DFT results

CoNi2B3 [Cmcm] by r2SCAN -> electronic density of states near the Fermi level (within about 0.4 eV) 0.377 states/eV per atom, energy per atom referenced to the Amm2 atomic arrangement 0.730 meV/atom
cubic Pt6PbMgO8 [Pm-3] by PBE (remark: doubtful) -> electronic density of states near the Fermi level (within about 0.4 eV) 0.251 states/eV per atom
hexagonal Pb3Sn3P8 [P-6], at p = 1 GPa by PBE -> electronic density of states near the Fermi level (within about 0.4 eV) 0.485 states/eV per atom
orthorhombic HfZrH2 [Pmm2] by TPSS -> electronic density of states near the Fermi level (within about 0.4 eV) 0.500 states/eV per atom
orthorhombic CoBaSO [Cmcm], non-spin-polarized by PBE -> electronic density of states near the Fermi level (within about 0.4 eV) 0.908 states/eV per atom
monoclinic Pb2Ge3Si7 [Cm] by r2SCAN -> electronic density of states near the Fermi level (within about 0.4 eV) 0.226 states/eV per atom
hexagonal Pd2TeSe [P-6m2], at p = 1 GPa by PBEsol -> electronic density of states near the Fermi level (within about 0.4 eV) 0.737 states/eV per atom
hexagonal Cd2Hf [P63/mmc] by PBEsol -> electronic density of states near the Fermi level (within about 0.4 eV) 0.957 states/eV per atom
monoclinic Pd2Pt2GeSi [Cm], +2.4% [010] uniaxial strain by PBEsol -> electronic density of states near the Fermi level (within about 0.4 eV) 0.346 states/eV per atom, uniaxial stress (+ tensile, − compressive) 2.282 GPa
trigonal Ta2W2S3Se5 [P3m1], using the W2Ti2S3Se5 cell parameters by PBE+D3(BJ) -> electronic density of states near the Fermi level (within about 0.4 eV) 0.347 states/eV per atom
hexagonal Mn2Sr3Ba3N6 [P-6], +1.5% (0001) biaxial strain by revPBE -> electronic density of states near the Fermi level (within about 0.4 eV) 0.427 states/eV per atom, degree of spin polarisation around EF 62.78 %, maximum local spin moment 1.184 μB
rhombohedral Sn3Si4C3Ge4 [R3m], at p = 6 GPa by r2SCAN -> electronic density of states near the Fermi level (within about 0.4 eV) 0.274 states/eV per atom
hexagonal PdAgCo2 [P-6m2], +0.8% [1-100] uniaxial strain by PBE -> electronic density of states near the Fermi level (within about 0.4 eV) 1.123 states/eV per atom, degree of spin polarisation around EF -73.34 %, maximum local spin moment 1.941 μB, E_strain 0.493 meV/atom, uniaxial stress (+ tensile, − compressive) 1.418 GPa
NbWMo2Se8 [P-6m2], -1.5% uniaxial strain along [1-100] by rev-vdW-DF2 -> electronic density of states near the Fermi level (within about 0.4 eV) 0.262 states/eV per atom
monoclinic Ti7HfSi8 [Pm] by PBEsol -> electronic density of states near the Fermi level (within about 0.4 eV) 0.398 states/eV per atom
orthorhombic AlGaTi2 [Pmm2], +1.5% [100] uniaxial strain by WC -> electronic density of states near the Fermi level (within about 0.4 eV) 0.772 states/eV per atom
orthorhombic PdPtFeMn [Pmmm], at p = 10 GPa by PBE -> electronic density of states near the Fermi level (within about 0.4 eV) 0.783 states/eV per atom, maximum local spin moment 3.214 μB
chromium ditelluride, 2D sheet by PBE -> electronic density of states near the Fermi level (within about 0.4 eV) 0.448 states/eV per atom, maximum local spin moment 2.996 μB
NbCrMo4N6 [P3m1] by PBEsol -> electronic density of states near the Fermi level (within about 0.4 eV) 0.546 states/eV per atom, maximum local spin moment 0.000 μB
Ir4Pd4GeSi7 [Pm], +3% shear strain between [010] and [001] by SCAN -> electronic density of states near the Fermi level (within about 0.4 eV) 0.216 states/eV per atom
tetragonal MnCsP [P4/nmm], collinear AFM, moments changing sign from one (110) plane to the next by PBEsol -> electronic density of states near the Fermi level (within about 0.4 eV) 0.977 states/eV per atom, maximum local spin moment 1.725 μB, energy difference ΔE with respect to the ferromagnetically initialised state 113.9 meV per Mn atom; vs expt.: MnCsP (P4/nmm): ordered moment 3.55 μB (for Mn, at 5 K, by neutron diffraction, on a powder)
rhombohedral PdFe3Na3O8 [R-3m] by PBEsol (remark: not the ground state; doubtful: the cells may be in different spin or electronic states, so their differences needn't come from the stated change) -> electronic density of states near the Fermi level (within about 0.4 eV) 0.530 states/eV per atom, degree of spin polarisation around EF -6.75 %, maximum local spin moment 3.846 μB
TaNb3Co8 [R3m], +1.5% biaxial strain in the (0001) plane by PBEsol -> electronic density of states near the Fermi level (within about 0.4 eV) 1.523 states/eV per atom, E_strain 8.707 meV/atom, mean biaxial stress (tension positive) 7.269 GPa
CoS2 [Pa-3] by PBEsol -> electronic density of states near the Fermi level (within about 0.4 eV) 0.576 states/eV per atom, degree of spin polarisation around EF 23.31 %, maximum local spin moment 0.706 μB; vs expt.: ordered moment 0.882 μB (pyrite type, single crystal, for Co, 20 K, unpolarised neutron diffraction)
trigonal ZrSi5C5Sn [P3m1] by TPSS -> electronic density of states near the Fermi level (within about 0.4 eV) 0.207 states/eV per atom
trigonal BiInSe [P3m1] by revPBE -> electronic density of states near the Fermi level (within about 0.4 eV) 0.540 states/eV per atom
monoclinic V3NbS8 [C2/m] by PBEsol -> electronic density of states near the Fermi level (within about 0.4 eV) 0.600 states/eV per atom, degree of spin polarisation around EF 23.71 %, maximum local spin moment 0.959 μB
monoclinic Ti5NbO12 [C2/m], -2.4% biaxial strain in (001), no Poisson relaxation by GFN1-xTB (tight binding) (remark: doubtful: the average over energy may be far from the value at the Fermi level itself, and can even change the other way) -> electronic density of states near the Fermi level (within about 0.4 eV) 0.300 states/eV per atom
monoclinic Al2B4N5P [Cm] by LDA -> electronic density of states near the Fermi level (within about 0.4 eV) 0.088 states/eV per atom
monoclinic Pd2Pt2GeSi3 [Pm], -3% [001] uniaxial strain by r2SCAN -> electronic density of states near the Fermi level (within about 0.4 eV) 0.231 states/eV per atom, E_strain 7.736 meV/atom, uniaxial stress (+ tensile, − compressive) -5.161 GPa
trigonal Al2Nb3Ti3C4 [P3m1] by PBE -> electronic density of states near the Fermi level (within about 0.4 eV) 0.335 states/eV per atom
WTi3O8 [P2/m], at 5 GPa by TPSS -> electronic density of states near the Fermi level (within about 0.4 eV) 0.382 states/eV per atom